NaCuH2S2 [C2]
functional: HSE03
calculated energy band gap: 3.61 eV

delafossite CuRhO2 [R-3m], +1.2% biaxial strain in the (0001) plane
functional: GGA-PBE
calculated energy band gap: 0.64 eV
measured: unstrained CuRhO2 (3-layer polytype, R-3m): band gap 1.9 eV (powder, absorption edge in diffuse reflectance)

alpha-LiAlO2
functional: GW (G0W0 from PBE)
calculated energy band gap: 8.93 eV

CaSnO3 [Amm2]
functional: PBE0@PBE
calculated energy band gap: 4.21 eV
measured: CaSnO3 (Pnma): optical gap 4.44 eV (at an unstated temperature)

Cd2ZnS3 [I-4m2], +1.5% biaxial strain in the (001) plane
functional: HSE06@PBE
calculated energy band gap: 2.20 eV

BiInS2Te [Imm2]
functional: HSE06@PBE
calculated energy band gap: 1.79 eV

NbTi2W3N6 [P3m1], at 10 GPa
functional: GGA-PBE
calculated energy band gap: 0.00 eV

YTaO4 [P2_1], +2% biaxial strain in the (001) plane, other dimensions held
functional: HSE06@PBE
calculated energy band gap: 4.99 eV
measured: unstrained YTaO4 (phase not stated): optical gap 5.2 eV (luminescence excitation spectrum)